DFT results

tetragonal Ti$_{5}$Nb$_{8}$ (I4/m, No. 87)
functional: DFT-PBEsol
net magnetic moment μ: 0.00 μB/atom

Tl2Pt3S4 (Immm)
functional: r2SCAN+rVV10
bulk modulus K: 84 GPa

tetragonal K$_{2}$CrCl$_{4}$ (P4/mmm, No. 123), u: 6.4, double counting: following, kelvin: 600
functional: PBEsol+DMFT at 600 K with U = 6.4 eV
minimum of the magnetic-ion character at the VBM and at the CBM (DMFT, 0 if gapless or if the gap is set by a wide band): 72 %

monoclinic MgSiO$_{2}$(OH)$_{2}$ (Pm, No. 6)
functional: DFT-r2SCAN
E$_{form}$: -2.19 eV/atom

orthorhombic Cu$_{2}$IO$_{6}$ (P2$_{1}$2$_{1}$2, No. 18)
functional: DFT-r2SCAN
maximum on-site magnetic moment: 0.92 μ_B
μ_0M_s: 0.12 T
abs(P(E$_{F}$)): 75 %
energy of the lowest non-ferromagnetic order relative to the ferromagnetic state: -25 meV per magnetic atom

tetragonal Rb$_{2}$MnF$_{5}$ (I4mm, No. 107)
functional: r2SCAN+U
computed lowest direct bandgap: 2.50 eV

tetragonal Mn$_{3}$CP (I4/mcm, No. 140)
functional: DFT-r2SCAN
maximum on-site magnetic moment: 3.03 μ_B
μ_0M_s: 0.30 T
abs(P(E$_{F}$)): 24 %
energy of the lowest non-ferromagnetic order relative to the ferromagnetic state: -138 meV per magnetic atom

triclinic AgTaCl$_{7}$ (P$\bar{1}$, No. 2)
functional: DFT-r2SCAN
E$_{form}$: -1.21 eV/atom

tetragonal Dy$_{2}$SbO$_{2}$ (I4/mmm, No. 139)
functional: DFT-r2SCAN
average volume per atom: 19.5 Å3/atom

monoclinic FeRuP$_{4}$ (P2/m, No. 10)
functional: DFT-HSE06
computed lowest direct bandgap: 1.72 eV

cubic Rb$_{2}$SnI$_{6}$
functional: r2SCAN+rVV10
average volume per atom: 42.3 Å3/atom
experiment: volume = 43.36 Å³/atom (diffraction)

orthorhombic ScB$_{2}$O$_{4}$F (Amm2, No. 38)
functional: DFT-r2SCAN
average volume per atom: 11.1 Å3/atom

Cl12FeLiW3 (P2, No. 3)
functional: r2SCAN+U+rVV10
maximum on-site magnetic moment: 3.57 μ_B
μ_0M_s: 0.00 T
energy of the lowest non-ferromagnetic order relative to the ferromagnetic state: -27 meV per magnetic atom

LaCuO2Br (Cmcm)
functional: r2SCAN+rVV10
E$_{form}$: -2.24 eV/atom

orthorhombic La$_{2}$Y$_{4}$NiAl$_{2}$ (Immm, No. 71)
functional: DFT-r2SCAN
average volume per atom: 27.9 Å3/atom

tetragonal Ba$_{2}$Fe$_{2}$O$_{5}$ (I4/mmm, No. 139)
functional: r2SCAN+rVV10
net magnetic moment μ: 0.00 μB/atom

trigonal ordered Ge$_{0.5}$Si$_{1.5}$MoN$_{4}$ (P3m1, No. 156)
functional: DFT-r2SCAN
computed band gap: 1.29 eV

cubic Fe$_{11}$Co$_{3}$Zn$_{2}$ (Pm$\bar{3}$m, No. 221)
functional: DFT-r2SCAN
E$_{form}$: -0.07 eV/atom

cubic Ba$_{2}$VWO$_{6}$ (Fm$\bar{3}$m, No. 225), double counting: following, kelvin: 600
functional: PBEsol+DMFT at 600 K, paramagnetic
DMFT bandgap E$_{g}$ in the PM phase: 2.0 eV
largest long-lived local moment along one axis in paramagnetic DMFT: 2.9 μ_B
largest single-axis instantaneous local moment from dynamical mean-field theory: 2.99 μ_B

tetragonal PrFe$_{2}$Si$_{2}$ (I4/mmm, No. 139)
functional: DFT-PBE
remark: 4f moments left out
net magnetic moment μ: 0.00 μB/atom

tetragonal HfCr$_{2}$B$_{2}$ (I4/mmm, No. 139)
functional: DFT-r2SCAN
E$_{form}$: -0.51 eV/atom

monoclinic ordered Hf$_{0.5}$Ti$_{0.5}$NCl (P2$_{1}$/m, No. 11), gap: HSE06, wavelength: 450, thickness: 500
functional: r2SCAN+rVV10 with independent particles and HSE06's gap, at long wavelengths
static refractive index in the independent-particle approximation: 2.38
zero-frequency birefringence at the independent-particle level: 0.391

Mg4P2Te (R3m)
functional: DFT-HSE06
computed lowest direct bandgap: 1.78 eV
density ρ: 2.92 g/cm³
E$_{hull}$ (compound itself excluded from the hull): 93 meV per atom

orthorhombic Ca$_{2}$Si (Pnma, No. 62)
functional: evGW0 from PBE
minimum direct band gap (evGW0): 0.91 eV
experiment: band gap = 0.9 eV (298 K, from conductivity slope or optical absorption edge, not stated which)

USc2Zr2Pt5 (Cmcm)
functional: DFT-r2SCAN
average volume per atom: 19.6 Å3/atom

tetragonal Mn$_{2}$MoO$_{5}$ (I4$_{1}$/amd, No. 141)
functional: a learned potential, on a structure that the potential relaxed and DFT didn't
equilibrium volume V$_{0}$ from ML force field relaxation only (no DFT relaxation): 14.04 Å3/atom
energy of formation ΔE$_{f}$ from a machine-learned interatomic potential at the geometry optimized with that potential rather than DFT: -1.993 eV/atom
MLP-predicted formation energy with respect to competing phases for a structure relaxed by the MLP only, without DFT: 114 meV per atom

perovskite LaYO$_{3}$
functional: DFT-r2SCAN
average volume per atom: 15.3 Å3/atom

Ta$_{5}$Si$_{3}$C Nowotny phase
functional: DFT-PBE
net magnetic moment μ: 0.00 μB/atom

trigonal Rb$_{2}$HfI$_{6}$ (P$\bar{3}$m1, No. 164)
functional: r2SCAN+rVV10
average volume per atom: 41.6 Å3/atom

YScGe (P4/nmm)
functional: DFT-r2SCAN
maximum on-site magnetic moment: 0.12 μ_B
μ_0M_s: 0.06 T
abs(P(E$_{F}$)): 33 %
energy of the lowest non-ferromagnetic order relative to the ferromagnetic state: 5 meV per magnetic atom

trigonal Y$_{2}$CF$_{2}$ (P$\bar{3}$m1, No. 164)
functional: DFT-PBE
density ρ: 5.04 g/cm³
E$_{hull}$ (compound itself excluded from the hull): -81 meV per atom
energy of cohesion: 6.14 eV/atom

triclinic LiCoBO$_{3}$ (P$\bar{1}$, No. 2), double counting: following, kelvin: 600
functional: PBEsol+DMFT at 600 K
minimum of the magnetic-ion character at the VBM and at the CBM (DMFT, 0 if gapless or if the gap is set by a wide band): 89 %
mean persistent Co moment (DMFT): 2.9 μ_B